We ran DFT (PBEsol) on Ce2Ag2O2TeS (space group Imma) and found that its magnetization M is 0.25 μB per atom.
When Cu7In (space group Fm-3m) is calculated with r2SCAN-L, the ΔE_f is 0.04 eV/atom.
When Cs2ScCl5 (space group P4/mmm) is calculated with MS0 (remark: doubtful), the harmonic mean of the directional hole effective masses is 2.072 m_0.
We ran DFT (PBEsol) on ZnV2O4 (space group I4_1/amd) and found that its cell parameter a is 5.849 Å, its lattice parameter c is 8.392 Å, its calculated density is 5.350 g/cm^3 and its mean distance to the closest neighbouring atom is 1.953 Å. Experimentally, ZnV2O4 (I41/amd) has a = 5.953, c = 8.374 Å (1.8 K, neutron powder diffraction). Experimentally, ZnV2O4 (spinel, Fd-3m) has a density of 5.16 g/cm³ (X-ray density).
When SnGe2Br6 (space group C2/m) is calculated with HSE06 hybrid DFT (remark: doubtful: it includes the strain energy of another functional's geometry), the ΔE_f is -0.67 eV/atom.
When cubic CaSiO3 perovskite (space group Pm-3m) is calculated with TPSS, the calculated E_g^dir is 5.559 eV.
When RbMnBiCl6 (space group P312) is calculated with PET-OMat-S (machine-learned potential), the incompressibility is 14 GPa.
We ran rev-vdW-DF2 on TaPt4Se10 (space group C2/m) and found that its density of states within about 0.4 eV of the Fermi energy is 0.393 states/eV per atom.
When MgLi2SiTe4 (space group I-42m) is calculated with SCAN, the calculated band gap is 1.83 eV.
We ran MACE-MPA-0 (machine-learned potential) on Pt2Cu3Al5 (space group P4/mmm) (remark: without LO-TO splitting) and found that its top zone-centre optical mode is 347 1/cm.
When LiVPtHg (space group F-43m) is calculated with TM, the calculated band gap is 0.55 eV.
We ran DFT (PBEsol) on MnAu9Ni2 (space group P4/mmm) and found that its magnetization M is 0.36 μB per atom.
We ran HSE06 hybrid DFT on K2ZnSe2 (space group Ibam) and found that its calculated band gap is 3.14 eV. Experimentally, K2ZnSe2 (Ibam) has a band gap of 3.4 eV (powder, diffuse reflectance).
When TiHf2VO8 (space group C222) (biaxially strained by +1% in the (100) plane) is calculated with r2SCAN meta-GGA, the cell parameter a is 5.391 Å, the b-axis length is 10.14 Å, the lattice parameter c is 5.557 Å, the calculated density is 6.384 g/cm^3, the mean distance to the closest neighbouring atom is 1.966 Å and the minimum first-shell distance around V is 1.950 Å.
When Cu2NiSn (space group R3m) (at 2.5 GPa) is calculated with r2SCAN meta-GGA, the cell parameter a is 4.219 Å, the lattice parameter c is 20.69 Å, the calculated density is 9.513 g/cm^3, the mean distance to the closest neighbouring atom is 2.548 Å, the minimum first-shell distance around Sn is 2.537 Å and the d_max from Sn to its first coordination shell is 3.049 Å.
We ran r2SCAN+D3(BJ) on C3H12GaN (space group R3m) (at 8 GPa) (remark: without LO-TO splitting) and found that its top zone-centre optical mode is 3172 1/cm.